First-principles data

- Sc2O3 (scandium(III) oxide) (space group C2/m), (100) surface, 16.9 Å thick layer: HSE06 hybrid DFT electron affinity 2.02 eV
- ordered Ba0.5Sr0.5HfO3 (space group Cmmm): r2SCAN meta-GGA bulk modulus 165 GPa
- C40 tantalum disilicide, (0001) surface, 6.6 Å thick layer: DFT (PBEsol) (remark: doubtful: it includes the strain energy of another functional's geometry) surface energy 2.61 J/m2
- Li (space group P-3m1): DFT (PBEsol) lattice constant a 3.069 Å, lattice constant c 4.998 Å
- Rh2CdGe3 (space group Fmm2): DFT-LDA formation energy -0.27 eV/atom
- L12 YPt3 (space group Pm-3m): DFT (PBEsol) lattice constant a 4.062 Å [measured: a = 4.075 Å (ordered Cu3Au type)]
- wurtzite CuCl (space group P63mc), (11-20) surface, 3.7 Å film: DFT-LDA electron affinity 3.36 eV
- SnSi3 (space group R3m), P substituting for Si (next to 4 Si), 1 in 21: DFT-LDA calculated gap between filled and empty levels 0.000 eV
- zinc-blende CdS (space group F-43m), (110) surface, 6.3 Å film: DFT (PBE) electron affinity 4.15 eV [measured: CdS (P63mc): electron affinity = 4.5 eV (approximate value)]
- Li4NCl (space group R-3m): DFT (PBEsol) formation energy -0.93 eV/atom
- ReRh, (110)-cut slab, approximately 10 Å thick, {100} in cubic notation, with platinum replacing the outermost rhodium: PW91 work function 5.11 eV
- C49 hafnium disilicide (space group Cmcm), (001) surface, 7.3 Å thick layer: DFT (PBEsol) surface energy 1.73 J/m2
- Mg3P2 (trimagnesium diphosphide) (space group P-3m1), (11-20) surface, 12.4 Å thick layer: optB88-vdW ionization potential 4.57 eV
- GaN (gallium(III) nitride), (10-10)-cut slab, thickness of about 8 Å, with substitution of the outermost Ga by Al: DFT-LDA calculated band gap 1.83 eV
- Ge3N4 (space group I-43d), neutral F interstitial, 28-atom cell: DFT (PBE) largest shift of a host atom 0.255 Å
- Pt2Mo-type VNi2 (space group Immm), (110) surface, 10.2 Å thick layer: DFT (PBEsol) mean distance to the nearest neighbour 2.429 Å, distance between the film's outermost nuclei 8.079 Å, shortest distance between two atoms 2.411 Å
- Zr2AlSb (space group Pmn21): DFT (PBEsol) volume 20.7 Å³/atom
- BaGa2As2 (space group P21/c), (010) surface, 14.8 Å thick layer: PET-MAD-S 1.6 (machine-learned potential) surface energy 0.77 J/m2
- SrTiO3 (strontium titanium oxide) (space group Pm), Ga_Ti center, 1-in-6 replacement: DFT (PBEsol) lattice constant a 3.896 Å, lattice constant b 3.896 Å, lattice constant c 3.899 Å, mean distance from the doped site to its 6 nearest neighbours 1.972 Å, change in volume per atom -0.027 %
- Na3PSe4 (sodium tetraselenophosphate) (space group P-421c), Ge_P center, 1-in-4 replacement: AM05 (remark: doubtful: it includes the strain energy of another functional's geometry) substitution energy 0.30 eV
- CoV2Se4 (space group C2/m), (010) surface, 6.7 Å film: DFT-LDA work function 5.04 eV
- PtBiTe (space group P213), Te_Bi⁰ center, supercell size: 24 atoms, reference: pure elements: r2SCAN meta-GGA formation energy 0.31 eV
- TlBS3 (space group P21/c): r2SCAN meta-GGA lattice constant a 6.946 Å, lattice constant b 11.91 Å, lattice constant c 5.791 Å, β of the conventional cell 113.5 ° [measured: a = 6.874, b = 11.739, c = 5.775 Å (X-ray diffraction, on the paper's own axes)]
- wurtzite AlP (space group P63mc), (10-10) surface, 13.4 Å film: PBE+D3 ionization potential 5.69 eV